HSE predicts that scheelite-type scandium vanadate ((001) biaxial strain, ε = +0.5%) has a volume of 10 Å³/atom. In the lab, unstrained ScVO4 (I41/amd) shows a volume of 11.72 Å³/atom (diffraction). GGA-PBEsol gives a 2D slab of CrTe2 (chromium ditelluride) a lattice constant a of 3.616 Å, a mean distance to the nearest neighbour of 2.661 Å and a height between the outermost atoms of 3.301 Å. rev-vdW-DF2 predicts that SbGaSeTe2 (R3m) has a volume of 28 Å³/atom. MN12-SX predicts that LiSeAsS (Cm) has a computed band gap of 1.0 eV. HSE06+BSE gives thortveitite-type indium disilicate a refractive index at 589 nm with excitons of 1.863. DD-PBE0 gives TlYbF3 (Pm-3m) (remark: 4f levels left out) a computed smallest direct gap of 7.040 eV and a median energy of the optical transitions of 11.38 eV. HSE gives SrCaPb2Te4 (Imma) (Imma order with 62% unlike pairs) a density of 6.244 g/cm³, a mean distance to the nearest neighbour of 3.255 Å, a lattice constant a of 9.242 Å, a lattice constant b of 13.08 Å and a lattice constant c of 9.261 Å. MACE-MPA-0 (machine-learned potential) gives Nb5Ir (Cmmm) (at p = 12 GPa) a volume of 17 Å³/atom. r²SCAN predicts that B2 TaRu (Pm-3m) (at 3 GPa) has a lattice constant a of 3.148 Å, a density of 15.02 g/cm³, a mean distance to the nearest neighbour of 2.726 Å, a shortest distance from Ta to its first shell of neighbours of 2.726 Å, a longest distance from Ta to its first shell of neighbours of 2.726 Å and a change in volume of -1.087 %. In experiments on TaRu (L1_0, P4/mmm) at ambient pressure, the density is 14.83 g/cm³. In experiments on TaRu (Pm-3m) at ambient pressure, a = 3.187 Å (diffraction). HSE06+D3(BJ) gives C4H12I2CuN20 (P4nc) a volume of 12 Å³/atom. HSE predicts that MnCu4S5 (I-4) has a density of states within about 0.2 eV of the Fermi level of 0.250 states/eV per atom, a spin polarisation near the Fermi level of 97.46 % and a largest spin moment on one atom of 3.275 μB. HSE gives ScPb2TaO6 (I4/m) a computed band gap of 3.4 eV. HSE gives NbW4PtAl2 (Pm) a volume of 16 Å³/atom. HISS predicts that NbNiSi3 (Cmmm) has a density of states within about 0.2 eV of the Fermi level of 0.380 states/eV per atom. HSE gives Ca3Fe2CuO8 (Pmmm) a computed band gap of 0.0 eV. HSE predicts that SiC2N4 (Pn-3m) (+1% biaxial strain in the (001) plane) has a density of 1.231 g/cm³, a mean distance to the nearest neighbour of 1.267 Å, a shortest distance from C to its first shell of neighbours of 1.199 Å, a longest distance from C to its first shell of neighbours of 1.199 Å and a strain normal to the (001) plane of -2.098 %.